| crystal | space group | system | method | remark | cell volume per atom [A^3/atom] | measured |
|---|---|---|---|---|---|---|
| monoclinic FeNiO₂ | C2/m, #12 | - | CHGNet 0.3.0 (machine-learned potential) | doubtful: it relaxed to a cell whose proportions differ from the given one's by over 8% | 9.9 | - |
| hexagonal NbW₂MoS₈ | P-6m2, #187 | - | GFN1-xTB (tight binding) | - | 17.0 | - |
| orthorhombic BaSrHfZrO₆ | Pmmm, #47 | +1% uniaxial strain parallel to [001] | PET-OMat-S+D3(BJ) (machine-learned potential) | - | 14.5 | - |
| tetragonal Na₃In | I4/mmm, #139 | - | PET-OMat-S (machine-learned potential) | - | 30.4 | - |
| Sr2PbTi3O9 | P4/mmm | -0.5% biaxial strain in the (001) plane | DFT (PBE) | - | 12.3 | - |
| ZrBeSi | P63/mmc | -3% biaxial strain in the (11-20) plane | SCAN | - | 13.8 | - |
| cubic MoRu₂Al | Fm-3m, #225 | at a pressure of 3 GPa | revPBE | - | 14.3 | - |
| rhombohedral YSc₂In₂N₅ | R-3m, #166 | -1% uniaxial strain parallel to [1-100] | DFT (PBEsol) | - | 12.3 | - |
| rhombohedral NiAgCu₄ | R-3m, #166 | - | DFT (PBEsol) | - | 14.5 | - |
| RuW2NbO8 | Cmmm | at 12 GPa | DFT (PBE) | - | 10.9 | - |
| monoclinic HfTi₃O₈ | Cm, #8 | at a pressure of 5 GPa | GFN1-xTB (tight binding) | - | 10.8 | - |
| orthorhombic ZrTi₃Si₈ | Amm2, #38 | - | DFT (PBEsol) | - | 14.5 | - |
| hexagonal WMo₆C₇ | P-6m2, #187 | -1.6% equibiaxial strain in (11-20) | r2SCAN meta-GGA | - | 10.2 | - |
| Ba2SeS | P4/mmm | - | MACE-MPA-0+D3(BJ) (machine-learned potential) | - | 34.4 | - |
| tetragonal Ni₉Sn₂Sb | I4/mmm, #139 | -1.5% uniaxial strain parallel to [100] | DFT (PBE) | - | 13.0 | - |
| trigonal GaAlN₂ | P3m1, #156 | ordered P3m1 structure with 25% unlike-atom pairs | SevenNet-0 (machine-learned potential) | - | 11.2 | - |
| Au5Cu3Sn8 | C2/m | +1.5% biaxial strain in the (001) plane | r2SCAN meta-GGA | - | 21.6 | - |
| trigonal Zn₂SeTe | P3m1, #156 | -0.5% equibiaxial strain in (11-20) | PBEsol+U | - | 24.3 | - |
| orthorhombic La₂YNbO₇ | Ama2, #40 | - | DFT-LDA | - | 13.6 | - |
| trigonal RhAuSn₂ | P-3m1, #164 | - | BLYP | - | 22.8 | - |
| tetragonal WCrO₆ | P4/mmm, #123 | - | r2SCAN meta-GGA | - | 12.8 | - |
| rhombohedral SnPb₄SeTe₄ | R3m, #160 | - | PET-OMAD-S (machine-learned potential) | - | 31.9 | - |
| orthorhombic HfZr₂TaMo₂ | Imm2, #44 | +1.5% equibiaxial strain in (001) | SevenNet-l3i5 (machine-learned potential) | - | 19.8 | - |
| h-boron nitride | P6₃/mmc, #194 | -1.5% equibiaxial strain in (0001) | rev-vdW-DF2 | - | 8.7 | unstrained BN (P63/mmc): volume 9.04 Å³/atom (diffraction) |